DFT-PBEsol gives Y8C2BiPb3 [Amm2, orthorhombic] ((001) in-plane biaxial strain of +0.8%) a volume of 26.1 Å³/atom.
PET-MAD-S 1.6 (machine-learned potential) gives Cs2SiF2Br2Cl2 [Fmmm, orthorhombic] a volume of 30.0 Å³/atom.
DFT-PBEsol predicts that MoTi2N3 [Immm, orthorhombic] (at 6 GPa) has a volume of 9.3 Å³/atom.
DFT-PBEsol predicts that Mo2W3N5 [Cm, monoclinic] ((001) in-plane biaxial strain of -1%) has a volume of 9.9 Å³/atom.
mBEEF gives MoCu3Te4 [P-43m] a volume of 25.6 Å³/atom.
DFT-r2SCAN gives Mn2HfSr3O9 [P-3m1, trigonal] a volume of 11.8 Å³/atom.
DFT-r2SCAN gives kesterite Cu2ZnSnSe4 [I-4] a volume of 23.1 Å³/atom. When Cu2ZnSnSe4 (I-42m) is measured, the volume is 22.93 Å³/atom (diffraction).
rVV10 gives C4H9Sb7 [P21/m, monoclinic] (remark: doubtful: the cells may differ in a second way, such as a distortion that only some of them made, so their differences needn't come from the stated change) a volume of 18.7 Å³/atom.
MACE-MPA-0 (machine-learned potential) gives Pt3Pd3Cr2 [Fmmm, orthorhombic] (remark: not the ground state) a volume of 15.1 Å³/atom.
HSE06+D3 predicts that C2ZnN2Se2 [C2/m, monoclinic] (at 0.5 GPa) has a volume of 18.8 Å³/atom.
DFT-r2SCAN predicts that alpha-AgGaO2 [R-3m] has a volume of 12.0 Å³/atom. As measured, AgGaO2 (Pna21) has a volume of 13.59 Å³/atom (293 K, diffraction).
MACE-MPA-0+D3(BJ) (machine-learned potential) predicts that Ga8Se5S3 [P3m1, trigonal] (at 0.5 GPa) has a volume of 23.5 Å³/atom.